Computed values

With r²SCAN+rVV10, we obtain for orthorhombic NaRhBi [Pnma] an average volume per atom of 21.9 Å^3/atom.
With HSE, we obtain for schafarzikite-type NiSb₂O₄ a MFP below which phonons contribute 50% of κ_lat at 300 K (HSE06, BTE) of 17.8 nm and a relative contribution of four-phonon processes to the scattering of heat-carrying modes at 300 K, from the Boltzmann transport equation with HSE06 of 19.8 %.
Calculations on Bi2SiO5 [Cmc21] with r²SCAN yield a bulk modulus K of 75 GPa. Measurements on Bi2SiO5 (monoclinic ferroelectric, Cc) find a bulk modulus of 69 GPa (300 K, high-pressure synchrotron powder XRD).
With r²SCAN, we obtain for Re12Os17 [I-43m] a volumetric mass density of 21.27 g/cm³, a signed distance to the hull of all other phases (positive above) of 298 meV/atom, a cohesive energy E_c of 7.68 eV atom⁻¹ and a density of states at the Fermi energy of 0.93 per eV per atom.
With r²SCAN+rVV10, we obtain for monoclinic RbHg₂Br₅ [P2₁/m] a total magnetic moment per atom of 0.00 Bohr magnetons per atom.
With r²SCAN+rVV10, we obtain for monoclinic Cu₂B₂SeS₃ (301̄) [C2] a surface energy per unit area of 0.62 J m⁻².
Calculations on 1T-Li₂NiO₂ with r²SCAN+U yield a mean free path at which the normalized cumulative κ_ph reaches 0.5 at 300 K in r²SCAN+U BTE calculations of 32.2 nm and a 4-phonon to total scattering rate ratio τ_4ph⁻¹/τ_tot⁻¹ for heat-carrying modes (phonon BTE, r2SCAN+U, 300 K) of 5.7 %.
With r²SCAN, we obtain for cubic Zr₄Ni₂N [Fd3̄m] a total magnetic moment per atom of 0.00 Bohr magnetons per atom.